DFT results

GdU4N4S5 in I4/mmm, No. 139 was studied in HSE06, where its computed band gap equals 0.0 eV.
Within HSE06, CsRbAgBi in Ama2 is found to have a computed band gap of 1.4 eV.
MnSbPoO6 in Cc, No. 9 was studied in r2SCAN+U, where its computed band gap equals 1.3 eV.
Tl2Cr2TeS6 in C2/m, No. 12 was studied in r2SCAN, where its computed band gap equals 0.5 eV.
Ta6Cr7 in R-3m, No. 166 was studied in r2SCAN, where its computed band gap equals 0.0 eV.
Ag3Pd3RhO8 in P-1, No. 2 was studied in HSE06, where its computed band gap equals 0.9 eV.
Within HSE06, C15H12CdN4O4 in P-1, No. 2 is found to have a computed band gap of 4.2 eV.
Within HSE06, Na2MgSn2Se6 in C2/m is found to have a computed band gap of 1.6 eV.
Within HSE06, Mg(NO3)2·2H2O in P2_1/c, No. 14 is found to have a computed band gap of 5.5 eV.
FeAlBr6 in Cm, No. 8 was studied in HSE06, where its computed band gap equals 2.8 eV.
Within HSE06, CaAuP in P6_3/mmc, No. 194 is found to have a computed band gap of 0.0 eV.
MgMnCr4Se8 in F-43m, No. 216 was studied in HSE06, where its computed band gap equals 1.3 eV.
FrZnH3 in P2_1/c, No. 14 was studied in HSE06, where its computed band gap equals 4.7 eV.
Within r2SCAN, Ba2Pt4InGe3 in P-4m2 is found to have a computed band gap of 0.0 eV.
Within HSE06, La2MnAu3Ge4 in P-4m2, No. 115 is found to have a computed band gap of 0.0 eV.
AlPS4 in P-42c was studied in r2SCAN+rVV10, where its computed band gap equals 2.9 eV.
Within r2SCAN+rVV10, CsPbRuBr6 in C2 is found to have a computed band gap of 0.4 eV.
Within HSE06, MgNbMoO6 in P4_2nm, No. 102 is found to have a computed band gap of 1.7 eV.
Within r2SCAN, Zr2As2TeS in Imm2, No. 44 is found to have a computed band gap of 0.0 eV.
In experiments on ZrO2 (P21/c), the band gap is 5.5 eV. Within r2SCAN, ZrO2 in P4/n is found to have a computed band gap of 4.0 eV.
LiAc2NpS5 in Cmc2_1, No. 36 was studied in r2SCAN, where its computed band gap equals 0.2 eV.
Within HSE06, Co3(SeO3)3·H2O in P-1, No. 2 is found to have a computed band gap of 4.3 eV.
Within r2SCAN, La3Pt5Zn6 in Pmmn, No. 59 is found to have a computed band gap of 0.0 eV.
ZnNbF6 in C2/m, No. 12 was studied in HSE06, where its computed band gap equals 2.3 eV.
Fe6Ni5Zn in Cmmm, No. 65 was studied in HSE06, where its computed band gap equals 0.0 eV.
C22H22Ag2N8O6S2 in P-1, No. 2 was studied in HSE06, where its computed band gap equals 3.8 eV.
orthorhombic perovskite ZnGeO3 was studied in HSE06, where its computed band gap equals 4.0 eV.
Within HSE06, AgCu3S3 in R-3, No. 148 is found to have a computed band gap of 0.0 eV.
CePa4O10 in I4/mmm, No. 139 was studied in HSE06, where its computed band gap equals 0.0 eV.
Within HSE06, NiS6F2 in C2/m, No. 12 is found to have a computed band gap of 2.6 eV.
NaLa6OsI12 in R-3, No. 148 was studied in HSE06, where its computed band gap equals 1.1 eV.
Within HSE06, Te3Se in Cmmm, No. 65 is found to have a computed band gap of 0.0 eV.